DFT results

[r2SCANh] ZnAlAsS (R3m, No. 160): enthalpy of formation = -0.84 eV per atom
[r2SCAN meta-GGA] CsCuTe (Cmcm, No. 63): enthalpy of formation = -0.64 eV per atom
[r2SCAN meta-GGA] Sc4Hf4SnC6 (P2/m, No. 10): enthalpy of formation = -0.89 eV per atom
[r2SCAN meta-GGA] Sr2ZnO2Cl2 (I4/mmm, No. 139): enthalpy of formation = -2.56 eV per atom
[r2SCAN meta-GGA] CaMg(CO3)2 (Pnnm, No. 58): enthalpy of formation = -2.25 eV per atom [measured: CaMg(CO3)2 (R-3): formation enthalpy = -2324 kJ/mol (powder, 298.15 K, HCl solution calorimetry)]
[HSE06+D3] HgCdZn(SH)S2Cl (Pm, No. 6): enthalpy of formation = -0.65 eV per atom
[r2SCAN meta-GGA] Zr2Ta2C3 (C2/m, No. 12): enthalpy of formation = -0.87 eV per atom
[r2SCAN meta-GGA] NaCdP (Pnma): enthalpy of formation = -0.46 eV per atom
[r2SCAN+rVV10] RbBa2Ni5Ge5 (P4/nmm): enthalpy of formation = -0.41 eV per atom
[HSE06 hybrid DFT] AgBe2AlO4 (R-3m, No. 166): enthalpy of formation = -2.42 eV per atom
[r2SCAN+rVV10] Na12(CN2)5 (C2/m, No. 12): enthalpy of formation = -0.55 eV per atom
[r2SCAN meta-GGA] Sc2Si2S7 (C2, No. 5): enthalpy of formation = -1.25 eV per atom
[HSE06 hybrid DFT] Hg2GeSiP4 (I-4, No. 82): enthalpy of formation = -0.08 eV per atom
[r2SCAN meta-GGA] Ti9Pt2C8 (I4/mmm, No. 139): enthalpy of formation = -0.95 eV per atom
[r2SCAN+rVV10] CdGe3Se4 (R3m, No. 160): enthalpy of formation = -0.31 eV per atom
[HSE06+D3] Ga2TeS (Pmma, No. 51): enthalpy of formation = -0.55 eV per atom
[r2SCAN+rVV10] KLiO (Cmce, No. 64): enthalpy of formation = -1.60 eV per atom
[r2SCAN meta-GGA] Sc2Co6B (I4/mmm, No. 139): enthalpy of formation = -0.18 eV per atom
[r2SCAN meta-GGA] Cu5SeS3 (R3m): enthalpy of formation = -0.26 eV per atom
[r2SCAN+rVV10] BiAs3O6 (Pnma, No. 62): enthalpy of formation = -1.31 eV per atom
[r2SCAN meta-GGA] Zr5CTe3 (C2/m, No. 12), spin polarization neglected: enthalpy of formation = -0.82 eV per atom
[r2SCAN meta-GGA] ScSnSbO6 (P42nm, No. 102): enthalpy of formation = -2.33 eV per atom
[r2SCAN meta-GGA] La16Au24Al7I (Cm, No. 8): enthalpy of formation = -0.87 eV per atom
[r2SCAN meta-GGA] Ba3GaO (Pm-3m): enthalpy of formation = -1.29 eV per atom